tetragonal SrCaZr2O6 (space group I-42m) by DFT-PBE → atomic volume 13.7 Å^3/atom
tetragonal Ag3In2Sn (space group P4/mmm), ε = +2.25% along [100], all other strain components zero by DFT-PBEsol → uniaxial stress (+ tensile, − compressive) 2.004 GPa
tetragonal HfSnSi2O8 (space group I-4m2), ε_biax = +2% in the (110) plane by DFT-PBE → lattice parameter a 6.618 angstrom, lattice parameter c 6.187 angstrom, density 5.906 g/cm³, average nearest-neighbor distance 1.740 angstrom, minimum distance from Sn to its nearest neighbors 2.136 angstrom, maximum first-shell bond length around tin 2.328 angstrom
Co4B6O13 (space group I-43m) by PBE+U → lattice parameter a 7.538 angstrom; vs observed: a = 7.482 Å (diffraction)
monoclinic Ta2Nb3C5 (space group C2/m) by MACE-MPA-0 (machine-learned potential) (remark: without LO-TO splitting) → highest phonon wavenumber at q = 0 (without LO–TO splitting) 649 cm-1
Ge2N2O (space group Cmc21), -1% uniaxial strain along [001] by DFT-PBEsol → atomic volume 13.9 Å^3/atom; vs observed: unstrained Ge2N2O (Cmc21): volume = 13.68 Å³/atom (diffraction)
trigonal CuZnS2 (space group P3m1), ε_biax = +3% in the (0001) plane by DFT-PBE → atomic volume 19.8 Å^3/atom
tetragonal BaPdNiAs2 (space group I-4m2), ε_biax = +0.5% in the (110) plane by vdW-DF → DOS within ~0.2 eV of E_F 0.772 states/eV per atom, ΔE vs. the undeformed cell 0.391 meV atom⁻¹, average in-plane stress (σ_xx + σ_yy)/2 (tensile > 0) 0.359 GPa
tetragonal Ni3Cu4 (space group I4/mmm) by WC → net magnetization 0.11 μB per atom
orthorhombic Ga3AlAs4 (space group Amm2), [001] axis strained uniaxially by -4.5% by PBE+D3(BJ) → theoretical energy band gap 0.29 eV; vs observed: Ga0.75Al0.25As (alloy, F-43m): band gap = 1.81 eV (film, 300 K, direct, reflectivity)
tetragonal BaYMn2O5 (space group P4/mmm), spin-unpolarized by DFT-PBEsol → lattice parameter a 3.798 angstrom, lattice parameter c 7.176 angstrom, density 6.675 g/cm³, average nearest-neighbor distance 2.043 angstrom
BiSbBr6, sheet by DFT (r2SCAN) → CBM depth below vacuum 4.05 eV
orthorhombic Hf3Zr4Sn (space group Pmm2) by RPBE (remark: doubtful: it includes the strain energy of another functional's geometry) → heat of formation -0.08 eV atom⁻¹
cubic NbMnCoAl (space group F-43m), ε_biax = -0.5% in the (001) plane by DFT (LDA) → ΔE vs. the undeformed cell 0.853 meV atom⁻¹, average in-plane stress (σ_xx + σ_yy)/2 (tensile > 0) -2.207 GPa
tetragonal Cd3F2Br4 (space group I4/mmm), ε_biax = +2.4% in the (001) plane by SevenNet-0 (machine-learned potential) → ΔE vs. the undeformed cell 5.651 meV atom⁻¹, average in-plane stress (σ_xx + σ_yy)/2 (tensile > 0) 1.116 GPa
orthorhombic MnSe (space group Cmc21), [010] axis strained uniaxially by -2% by MACE-MPA-0+D3(BJ) (machine-learned potential) (remark: doubtful) → ΔE vs. the undeformed cell 0.930 meV atom⁻¹, uniaxial stress (+ tensile, − compressive) -0.562 GPa
Cu3Au3InSn (space group Pmm2) by DFT-PBEsol → heat of formation 0.10 eV atom⁻¹
monoclinic AgCoHf2F11 (space group C2/m) by PBE+U → heat of formation -3.43 eV atom⁻¹
monoclinic InGaAs2 (space group Cm), [100] axis strained uniaxially by +1.2% by MACE-MPA-0 (machine-learned potential) → ΔE vs. the undeformed cell 0.781 meV atom⁻¹, uniaxial stress (+ tensile, − compressive) 0.792 GPa
trigonal NbMoN2 (space group P-3m1), +2.4% biaxial strain in (10-10), no Poisson relaxation by DFT-PBE → theoretical energy band gap 0.00 eV
2H-WSe2 (space group P63/mmc), ε = -4.5% along [0001], all other strain components zero by PBE+D3(BJ) (remark: without LO-TO splitting) → highest phonon wavenumber at q = 0 (without LO–TO splitting) 311 cm-1; vs observed: unstrained WSe2 (P63/mmc): highest zone-centre phonon = 310 cm⁻¹ (resonant Raman scattering)
rhombohedral La2ZnTiO6 (space group R-3) by MACE-MPA-0 (machine-learned potential) → atomic volume 12.6 Å^3/atom; vs observed: La2ZnTiO6 (P21/c): volume = 12.33 Å³/atom (diffraction)
tetragonal RuIn3 (space group P42/mnm), [001] axis strained uniaxially by +3% by HSE06@PBE → theoretical energy band gap 0.69 eV
Cu by PBE+D3(BJ) → atomic volume 11.4 Å^3/atom; vs observed: volume = 11.81 Å³/atom (diffraction)